Within DFT (LDA), AlCs2H3F2 in No. 38 is found to have a compression modulus of 29 GPa.
Sn2BO3Cl in No. 150 was studied in MGGAC, where its electron band mass equals 1.01 m_e.
A (100)-oriented surface of Pb2MgSSe2 in No. 44 (t_film = 8.1 Å) was studied in DFT-PBEsol, where its VBM depth below vacuum equals 4.68 eV.
Within r2SCAN+D3(BJ)-ATM+SOC, a neutral As-on-Sb antisite (site 2 of 2) in Al4As3Sb in P3m1 (64-atom cell, from the pure elements) (remark: doubtful: it includes the strain energy of another functional's geometry) is found to have a formation energy E_f of -0.90 eV.
A (001) film of Cr2TeO6 (roughly 9 Å in thickness, outermost O sites occupied by Se) was studied in DFT (LDA), where its net magnetic moment μ equals 0.57 Bohr magnetons per atom.
A Ba-for-Ca substitution in Sn2Pd4CaSr in No. 187 (1 out of 4) was studied in DFT-HSE06, where its density of states within about 0.4 eV of the Fermi energy equals 0.390 states/eV per atom.
A neutral C vacancy (site 3 of 4) in ordered Ta0.875Nb0.125C in No. 10 (calculated in a cell of 32 atoms) was studied in DFT-HSE06, where its density of states within about 0.4 eV of the Fermi energy equals 0.275 states/eV per atom.
In the lab, Ga2AlN3 (alloy, P63mc) shows a band gap of 4.09 eV (film, photoluminescence peak). Within HISS, Ga2AlN3 in Pm is found to have a calculated widest band gap in the vicinity of the Fermi level of 4.587 eV and a calculated HOMO-LUMO energy gap ΔEHL of 4.587 eV.